First-principles data

- NiPSe₃ (R3), biaxial ε∥ = +1.5%, (0001) plane: rev-vdW-DF2 maximum local spin moment 0.890 μ_B, strain energy Es 4.027 meV per atom, average in-plane stress (tensile positive) 2.060 GPa
- VFeNi₆ (Cmmm): PBEsol density of states within about 0.4 eV of the Fermi energy 0.897 states/eV per atom, spin polarization P close to the Fermi level -30.13 %, maximum local spin moment 2.980 μ_B
- YAlN₂ (R-3m): PET-MAD-S 1.6 (machine-learned potential) volume per atom 11.4 Å^3/atom
- Bi2TaNb3Ge4Sb2 (I4mm): SevenNet-l3i5 (machine-learned potential) formation enthalpy -0.20 eV per atom
- In₆TeSSe₄, 2D slab, εyy = +3.2%, other strain components zero, y in-plane and ⊥ shortest lattice vector: HSE06@PBE (remark: doubtful) EA 4.31 eV
- PbSnSbF (Amm2): LDA density of states within about 0.2 eV of the Fermi energy 0.417 states/eV per atom, mean Fermi velocity ⟨vF⟩ 6.181 10⁵ m/s
- Ag (Fm-3m): revPBE elastic constant C44 45.65 GPa [experimental value: C44 = 45.4 GPa (cubic, 298 K)]
- SnGe₂N₄ (Imma), biaxial ε∥ = -0.75%, (001) plane: PBE electron band mass 0.13 m₀
- NiAs-type MoN: PET-MAD-S 1.6 (machine-learned potential) volume per atom 10.0 Å^3/atom [experimental value: MoN (P63mc): volume = 10.01 Å³/atom (diffraction)]
- Cu₂InGaO₄ (P-3m1), uniaxial [0001] strain of -1%: PBEsol strain energy Es 1.276 meV per atom, applied uniaxial stress (σ > 0 for tension) -3.234 GPa
- MgCdHF₃ (Cmcm), biaxial ε∥ = +1.5%, (001) plane: PET-OMat-S (machine-learned potential) strain energy Es 1.868 meV per atom, average in-plane stress (tensile positive) 1.523 GPa
- HfSnNbSe₆ (P3m1): rev-vdW-DF2 computed electronic band gap 0.00 eV